First-principles data

| Crystal | Space group | System | Theory | Volume [Å³ per atom] | lab value |
|---|---|---|---|---|---|
| cubic MoMnFeAl | F4̄3m | - | PET-OMat-S (machine-learned potential) | 12.5 | - |
| Ag2CdCa3Ga2S8 | P1 | at 8 GPa | PET-OMAD-S (machine-learned potential) | 18.4 | - |
| tetragonal VMn₂Ge | P4/mmm | -1.2% biaxial strain in the (100) plane | GGA-PBEsol | 11.4 | - |
| tetragonal Ba₄SnBr₁₀ | I4/m | - | HSE | 37.1 | - |
| monoclinic C₄H₁₀Cl₂N₆O₄Zn | P2₁/c | - | r²SCAN | 10.4 | volume 10.23 Å³/atom (diffraction) |
| tetragonal Mg₂GeO₄ | I4/mmm | at 16 GPa | GGA-PBEsol | 9.6 | Mg2GeO4 (Fd-3m) at ambient pressure: volume 10.01 Å³/atom (diffraction) |
| rhombohedral Li₅HF₄ | R3̄m | +4.5% biaxial strain in the (0001) plane | GGA-PBEsol | 8.6 | - |
| orthorhombic IrRu₅ | Cmmm | - | PET-OMAD-S (machine-learned potential) | 13.5 | - |
| tetragonal TaAg₂Al₂Ge | I4/mmm | - | HISS+SOC | 17.0 | - |
| tetragonal W₃MoO₁₂ | I4mm | -2% biaxial strain in the (110) plane | r²SCAN | 13.7 | - |
| orthorhombic MnNi₅Cu₆ | Immm | at 9 GPa | MACE-MPA-0 (machine-learned potential) | 11.1 | - |
| Rb2HCl | P4/mmm | - | Hartree-Fock | 37.5 | - |
| tetragonal Ti₄O₅ | I4/m | - | SevenNet-0 (machine-learned potential) | 10.2 | - |
| MoP2 | Cmc21 | -0.75% uniaxial strain along [100] | HSE | 14.3 | - |
| Ni2CuGa | P4/mmm | - | mBEEF | 11.2 | - |
| Pu4As3P | Pm-3m | +1% biaxial strain in the (001) plane | CHGNet 0.3.0 (machine-learned potential) | 24.4 | - |
| Ti3Cu4 | I4/mmm | - | EAM (force field) | 14.4 | volume 13.86 Å³/atom (diffraction) |
| orthorhombic CdZr₃Se | Cmcm | - | HSE | 22.2 | - |
| rhombohedral Y₄Al₃N₇ | R3m | - | r²SCAN | 11.9 | - |
| hexagonal MoNi₅ | P6̄2m | - | MACE-MPA-0 (machine-learned potential) | 11.7 | - |
| trigonal PtNiCu₂Al₆ | P3m1 | -0.5% biaxial strain in the (0001) plane | EAM (force field) | 15.8 | - |
| monoclinic Pt₂Co₃Ni₂Al₇ | P2/m | - | GGA-PBEsol | 12.3 | - |
| antiperovskite Sc3InN | Pm-3m | - | GGA-PBEsol | 17.3 | volume 17.60 Å³/atom (diffraction) |
| orthorhombic Na₂HgSnS₂Te₂ | Fmm2 | +1.5% uniaxial strain along [001] | PET-MAD-S 1.6 (machine-learned potential) | 32.6 | - |